- monoclinic Ca₂SnF₈ [C2/m, monoclinic]: HSE06 density ρ 3.748 g/cm^3, mean nearest-neighbour (NN) spacing 2.063 Å, a-axis length 9.703 Å, b 7.376 Å, c lattice constant 4.572 Å, ∠(a, c) of the conventional cell 108.2 deg
- orthorhombic Zr₃InB₄ [Pmmm, orthorhombic]: r2SCAN density ρ 6.803 g/cm^3, mean nearest-neighbour (NN) spacing 2.195 Å, a-axis length 3.176 Å, b 3.539 Å, c lattice constant 9.377 Å, average first-shell bond length around the Zr site 2.543 Å
- hexagonal V₄SiC₂P [P-6m2, hexagonal]: r2SCAN density ρ 5.351 g/cm^3, mean nearest-neighbour (NN) spacing 2.151 Å, a-axis length 3.013 Å, c lattice constant 11.32 Å, avg. NN distance at the Si site (12 neighbors) 2.773 Å
- tetragonal MoPd₂ [I4/mmm, tetragonal]: r2SCAN density ρ 11.33 g/cm^3, mean nearest-neighbour (NN) spacing 2.713 Å, a-axis length 3.299 Å, c lattice constant 8.316 Å, avg. NN distance at the Mo site (10 neighbors) 2.725 Å
- antifluorite dicalcium stannide, +1% uniaxial deformation along [001]: r2SCAN density ρ 3.046 g/cm^3, mean nearest-neighbour (NN) spacing 3.278 Å, shortest Ca–X distance (X in the first shell) 3.278 Å, longest center-to-vertex distance in the Ca coordination polyhedron 3.278 Å, mean strain normal to the load axis -0.173 % [measured: unstrained Ca2Sn (Pnma): density 3.47 g/cm³ (single crystal, 273 K)]
- tetragonal Au₂AgIn [P4/mmm, tetragonal]: PBEsol density ρ 14.31 g/cm^3, mean nearest-neighbour (NN) spacing 2.887 Å, a-axis length 4.325 Å, c lattice constant 3.826 Å, avg. NN distance at the In site (12 neighbors) 2.944 Å
- cubic MnRhPtGa [F-43m, cubic]: r2SCAN density ρ 12.36 g/cm^3, mean nearest-neighbour (NN) spacing 2.642 Å, a-axis length 6.101 Å, avg. NN distance at the Ga site (8 neighbors) 2.642 Å
- Ba3In3Ge2SbO14 [P321]: r2SCAN density ρ 5.616 g/cm^3, mean nearest-neighbour (NN) spacing 1.983 Å, a-axis length 8.827 Å, c lattice constant 5.466 Å, avg. NN distance at the In site (4 neighbors) 2.057 Å
- hexagonal Ag₂NiSi [P6₃/mmc, hexagonal]: r2SCAN density ρ 8.221 g/cm^3, mean nearest-neighbour (NN) spacing 2.506 Å, a-axis length 3.960 Å, c lattice constant 8.998 Å, avg. NN distance at the Ag site (11 neighbors) 2.781 Å
- orthorhombic ordered Mn₂In₀.₅Al₀.₅ [Cmmm, orthorhombic]: r2SCAN density ρ 7.949 g/cm^3, mean nearest-neighbour (NN) spacing 2.432 Å, a-axis length 3.921 Å, b 9.839 Å, c lattice constant 3.916 Å, avg. NN distance at the In site (14 neighbors) 2.771 Å
- Pd9InSb2 [P-3m1]: r2SCAN density ρ 11.30 g/cm^3, mean nearest-neighbour (NN) spacing 2.825 Å, a-axis length 5.675 Å, c lattice constant 6.932 Å, avg. NN distance at the Pd site (12 neighbors) 2.835 Å
- monoclinic Al₄N₂PAs [Pm, monoclinic]: r2SCAN density ρ 3.249 g/cm^3, mean nearest-neighbour (NN) spacing 2.033 Å, a-axis length 5.823 Å, b 3.496 Å, c lattice constant 6.071 Å, ∠(a, c) of the conventional cell 90.01 deg
- CdHgBe5S7 [R3m]: r2SCAN density ρ 4.014 g/cm^3, mean nearest-neighbour (NN) spacing 2.147 Å, a-axis length 3.604 Å, c lattice constant 64.25 Å, avg. NN distance at the Be site (4 neighbors) 2.159 Å
- trigonal YInN₂ [P3m1, trigonal]: PBEsol density ρ 5.823 g/cm^3, mean nearest-neighbour (NN) spacing 2.186 Å, a-axis length 3.709 Å, c lattice constant 5.547 Å, avg. NN distance at the In site (4 neighbors) 2.197 Å
- stannite BeCu₂SnSe₄: r2SCAN density ρ 5.508 g/cm^3, mean nearest-neighbour (NN) spacing 2.340 Å, a-axis length 5.524 Å, c lattice constant 11.28 Å, avg. NN distance at the Sn site (4 neighbors) 2.591 Å
- tetragonal Ca₆Mg₂Cu₃Ag [I4mm, tetragonal]: r2SCAN density ρ 3.174 g/cm^3, mean nearest-neighbour (NN) spacing 3.152 Å, a-axis length 5.043 Å, c lattice constant 24.17 Å, mean separation ⟨d⟩ between silver and its 8 closest neighbors 3.119 Å, mean separation ⟨d⟩ between copper and its 8 closest neighbors 3.088 Å
- rhombohedral Sr₃VAsO₈ [R3m, rhombohedral]: r2SCAN density ρ 4.719 g/cm^3, mean nearest-neighbour (NN) spacing 1.874 Å, a-axis length 5.599 Å, c lattice constant 20.09 Å, mean separation ⟨d⟩ between vanadium and its 4 closest neighbors 1.706 Å
- Cu2ZnSiSe4 [I-42m]: r2SCAN density ρ 5.273 g/cm^3, mean nearest-neighbour (NN) spacing 2.353 Å, a-axis length 5.522 Å, c lattice constant 11.08 Å, avg. NN distance at the Si site (4 neighbors) 2.311 Å [measured: Cu2ZnSiSe4 (orthorhombic, Pmn21): density 5.22 g/cm³ (experimental density)]
- FeB-type hafnium monosilicide [Pnma, orthorhombic]: r2SCAN density ρ 10.14 g/cm^3, mean nearest-neighbour (NN) spacing 2.578 Å, a-axis length 6.863 Å, b 3.775 Å, c lattice constant 5.225 Å, mean separation ⟨d⟩ between silicon and its 9 closest neighbors 2.681 Å [measured: density 10.27 g/cm³ (FeB type), a = 6.889, b = 3.772, c = 5.223 Å (diffraction, on the paper's own axes)]
- orthorhombic InTlAl₃Sb₅ [Imm2, orthorhombic]: r2SCAN density ρ 5.240 g/cm^3, mean nearest-neighbour (NN) spacing 2.719 Å, a-axis length 4.487 Å, b 4.487 Å, c lattice constant 31.77 Å, avg. NN distance at the Tl site (4 neighbors) 2.857 Å
- In4AlBi4Sb [P1]: r2SCAN density ρ 6.570 g/cm^3, mean nearest-neighbour (NN) spacing 2.807 Å, a-axis length 6.637 Å, b 8.118 Å, c lattice constant 8.126 Å, mean separation ⟨d⟩ between antimony and its 4 closest neighbors 2.813 Å
- tetragonal Pt₃ZnGa₂ [P4/mmm, tetragonal]: r2SCAN density ρ 14.96 g/cm^3, mean nearest-neighbour (NN) spacing 2.664 Å, a-axis length 3.222 Å, c lattice constant 8.449 Å, avg. NN distance at the Pt site (8 neighbors) 2.678 Å
- NiCu2Al4 [I4/mmm]: r2SCAN density ρ 5.050 g/cm^3, mean nearest-neighbour (NN) spacing 2.503 Å, a-axis length 5.747 Å, c lattice constant 5.849 Å, avg. NN distance at the Ni site (8 neighbors) 2.503 Å
- Tl2MoO2S2 [C2/c]: HSE06 density ρ 5.441 g/cm^3, mean nearest-neighbour (NN) spacing 2.212 Å, a-axis length 11.09 Å, b 7.492 Å, c lattice constant 10.21 Å, ∠(a, c) of the conventional cell 120.2 deg
- rhombohedral thallium antimony ditelluride [R3m, rhombohedral]: HSE06 density ρ 7.001 g/cm^3, mean nearest-neighbour (NN) spacing 3.137 Å, a-axis length 4.395 Å, c lattice constant 24.72 Å, avg. NN distance at the Sb site (6 neighbors) 3.075 Å [measured: TlSbTe2 (R-3m): density 7.26 g/cm³]
- monoclinic NaAuP₂ [Cm, monoclinic]: PBEsol density ρ 5.173 g/cm^3, mean nearest-neighbour (NN) spacing 2.412 Å, a-axis length 10.79 Å, b 3.294 Å, c lattice constant 5.669 Å, ∠(a, c) of the conventional cell 116.0 deg
- trigonal TiTaS₃Se [P3m1, trigonal]: r2SCAN+rVV10 density ρ 5.581 g/cm^3, mean nearest-neighbour (NN) spacing 2.461 Å, a-axis length 3.416 Å, c lattice constant 11.89 Å, avg. NN distance at the Ti site (6 neighbors) 2.472 Å
- tetragonal HfCd [P4/nmm, tetragonal]: PBEsol density ρ 11.72 g/cm^3, mean nearest-neighbour (NN) spacing 3.041 Å, a-axis length 3.052 Å, c lattice constant 8.845 Å, avg. NN distance at the Cd site (14 neighbors) 3.253 Å
- orthorhombic Zr₃Ti₃Mn₂CoPd₃ [Cmm2, orthorhombic]: r2SCAN density ρ 8.013 g/cm^3, mean nearest-neighbour (NN) spacing 2.611 Å, a-axis length 4.250 Å, b 12.73 Å, c lattice constant 6.932 Å, mean separation ⟨d⟩ between cobalt and its 4 closest neighbors 2.502 Å
- tetragonal Sn₄C₅ [I4/m, tetragonal]: r2SCAN density ρ 6.844 g/cm^3, mean nearest-neighbour (NN) spacing 2.255 Å, a-axis length 7.424 Å, c lattice constant 4.710 Å, avg. NN distance at the Sn site (6 neighbors) 2.328 Å
- rhombohedral mercury titanate [R-3, rhombohedral]: HSE06 density ρ 8.009 g/cm^3, mean nearest-neighbour (NN) spacing 1.960 Å, a-axis length 5.281 Å, c lattice constant 15.27 Å, mean separation ⟨d⟩ between mercury and its 6 closest neighbors 2.407 Å
- tetragonal Ni₃RhZr₈ [P422, tetragonal]: r2SCAN density ρ 7.485 g/cm^3, mean nearest-neighbour (NN) spacing 2.716 Å, a-axis length 6.481 Å, c lattice constant 5.328 Å, mean separation ⟨d⟩ between rhodium and its 10 closest neighbors 2.764 Å, mean separation ⟨d⟩ between nickel and its 10 closest neighbors 2.739 Å